- BiSbSeTe$_2$ [R3m, #160], biaxially strained by +0.75% in the (0001) plane: HSE06 (remark: doubtful: the step to a band edge, which was taken from another method's bands, may not hold here) calculated band gap 0.16 eV
- ordered Cd$_{0.75}$Hg$_{0.25}$Te [P$\bar{4}$3m, #215], biaxially strained by -1% in the (001) plane: LDA calculated band gap 0.16 eV [experiment: Cd0.75Hg0.25Te (alloy, F-43m): optical gap = 1.03 eV (film, electrodeposited, annealed at 300 C, optical absorption)]
- ordered Cd$_{0.5}$Zn$_{0.5}$O [P3m1, #156]: PBE0 calculated band gap 1.99 eV
- Cr2WMoN4 [P3m1], +0.8% biaxial strain in the (0001) plane: MS2 calculated band gap 0.00 eV
- InS, two-dimensional structure, +0.75% in-plane uniaxial strain perpendicular to the shortest lattice vector: LDA calculated band gap 1.76 eV
- H$_4$NF phase I: LDA calculated band gap 6.03 eV
- La3FeAl2O9 [P4/mmm], at 8 GPa: PBEsol calculated band gap 0.00 eV
- ordered Sc$_{0.625}$Al$_{0.375}$N [Pm, #6], biaxially strained by -2.4% in the (001) plane: PBE calculated band gap 0.34 eV
- CuSe$_2$ [Pnnm, #58]: WC calculated band gap 0.00 eV [experiment: CuSe2 (Pa-3): band gap = 0 eV (a metal, no gap)]
- α-PtO$_2$ [P6$_3$mc, #186], -3% [1$\bar{1}$00] uniaxial strain: HSE06@PBE calculated band gap 2.86 eV [experiment: PtO2 (P-3m1): band gap = 1.8 eV (nanostructure, quoted from Jin et al.)]
- PbHgTe$_2$ [R$\bar{3}$m, #166]: PBE calculated band gap 0.00 eV
- ordered Sn$_{0.5}$Ge$_{0.5}$Se$_2$, two-dimensional structure, +2.4% equibiaxial in-plane strain: HSEsol calculated band gap 0.95 eV
- Nb$_2$CN [P$\bar{3}$m1, #164], 8% unlike-species pairs, P$\bar{3}$m1 ordering: PW91 calculated band gap 0.00 eV
- gamma-CuI: GW (G0W0@PBE) calculated band gap 2.14 eV [experiment: band gap = 2.95 eV (298 K)]
- BaHgO$_2$ [R$\bar{3}$m, #166]: r2SCAN+rVV10 calculated band gap 2.86 eV
- BaSrHf2O6 [P4/mmm]: AM05 calculated band gap 3.59 eV
- K$_2$SnO$_3$ [Pnma, #62]: PBE0@PBE calculated band gap 4.73 eV
- CdHg$_2$STe$_2$ [P3m1, #156]: r2SCANh (remark: doubtful: the run may have ended in a false, metastable or unconverged electronic or spin state) calculated band gap 0.25 eV
- K2NiF4-type Ba$_2$PbO$_4$: PBEsol+D3(BJ) calculated band gap 1.27 eV [experiment: band gap = 1.7 eV (tetragonal, powder)]
- HfZrSiO6 [P3m1]: r2SCAN calculated band gap 2.89 eV
- ordered AlP$_{0.25}$As$_{0.5}$Sb$_{0.25}$ [R3m, #160], under uniaxial strain of +1% in the [0001] direction, other dimensions fixed: B3LYP calculated band gap 1.69 eV
- Cr$_6$GaBi [P$\bar{6}$m2, #187]: PBE calculated band gap 0.00 eV
- ordered Si$_{0.5}$Ge$_{0.5}$ [P3m1, #156]: GFN1-xTB (tight binding) calculated band gap 0.31 eV [experiment: Si0.5Ge0.5 (alloy, amorphous): optical gap = 1.45 eV (film, hydrogenated a-Si,Ge:H, about 50 at.% Ge, glow discharge, Tauc plot)]
- Cd$_3$S$_2$Te [I$\bar{4}$m2, #119]: HSE03 calculated band gap 1.17 eV